compound & symmetry & case & theory & remark & result & measured \\
\hline
chlorine azide & Cmc2$_{1}$, No. 36 & - & G0W0+BSE & - & binding energy of the lowest direct exciton 3.810 eV; energy of the lowest bright exciton 3.974 eV & - \\
F1 H2 K2 Na1 & Cm, No. 8 & - & r²SCAN & - & volume 18 Å³/atom & - \\
ordered CdSn$_{0.5}$Ge$_{0.5}$As$_{2}$ & I$\bar{4}$2m, No. 121 & - & r²SCAN & - & lattice constant a 5.905 Å; lattice constant c 12.29 Å; density 5.545 g/cm³; mean distance to the nearest neighbour 2.531 Å & - \\
Se2 Te2 V1 W1 & P$\bar{6}$m2, No. 187 & - & r²SCAN & - & largest spin moment on one atom 1.113 μB & - \\
Al2 Co2 Si1 & P$\bar{3}$m1, No. 164 & +1% uniaxial strain parallel to [0001] & r²SCAN & - & mean transverse strain -0.200 % & - \\
N3 Sc1 Zr2 & P$\bar{3}$m1, No. 164 & - & HISS+SOC & - & volume 12 Å³/atom & - \\
SeOF2 & P21/m & at 2 GPa & r2SCAN+D3(BJ) & without LO-TO splitting & top optical phonon 1030 cm-1 & - \\
Ag1 Bi1 Sr1 & P6$_{3}$mc, No. 186 & - & mBEEF & doubtful: it relaxed to a cell whose proportions differ from the given one's by over 8% & volume 31 Å³/atom & Ag1 Bi1 Sr1 (P63/mmc): volume = 29.10 Å³/atom (diffraction) \\